HSEsol run on As2 Ca1 O6 in P-31m, No. 162 finished: enthalpy of formation = -1.94 eV/atom
r2SCAN run on α-copper gallium oxide finished: calculated E_g (direct) = 2.20 eV [measured: CuGaO2 (Pna21): band gap = 1.47 eV (powder, diffuse reflectance absorption edge)]
r2SCAN run on As1 N39 Si20 Zn20 in P1, No. 1 finished: ε_elec from r2SCAN = 4.97
r2SCAN run on Mg4 Zr5 in P63mc, No. 186 finished: net spin moment = 0.00 μ_B/atom
HSE06 run on Bi1 O3 Sr1 in P42/n, No. 86 finished: calculated E_gap = 1.11 eV
r2SCAN run on Hf3CO4 in Pnma finished: atomic volume = 10.9 Å³ per atom
r2SCAN run on Cu1 Sb1 Sc1 in F-43m, No. 216, (311) slab finished: surface energy σ = 0.94 J m⁻²
r2SCAN run on SrCaO2 in I41/amd finished: atomic volume = 15.5 Å³ per atom
r²SCAN+rVV10 run on B4 Ga3 O12 Tl1 in P21/c, No. 14 finished: atomic volume = 9.2 Å³ per atom
r²SCAN+rVV10 run on CsTh2As2P in P-3m1, temperature: 300 finished: phonon thermal conductivity κ_ph in the direction where it is highest, from the Boltzmann equation with r2SCAN at 300 K = 3.50 W m⁻¹ K⁻¹, direction-averaged phonon thermal conductivity of the isotopically pure crystal at 300 K from the Boltzmann transport equation with r2SCAN = 2.92 W m⁻¹ K⁻¹, 4-phonon to total scattering rate ratio for heat-carrying modes (phonon BTE, r2SCAN, 300 K) = 10.0 %, MFP below which phonons contribute 50% of κ_lat at 300 K (r²SCAN, BTE) = 23.0 nm, phononic thermal conductivity κ_ph parallel to the crystallographic a axis at 300 K from the BTE at the r2SCAN level = 3.50 W m⁻¹ K⁻¹, BTE-calculated b-direction phonon thermal conductivity κ_ph at 300 K in r2SCAN = 3.50 W m⁻¹ K⁻¹
r²SCAN+rVV10 run on In2 Se2 Te1 in I41md, No. 109 finished: net spin moment = 0.00 μ_B/atom
r2SCAN run on Si7 V4 Zn1 in C2/c, No. 15, (26-1) slab finished: surface energy σ = 1.94 J m⁻²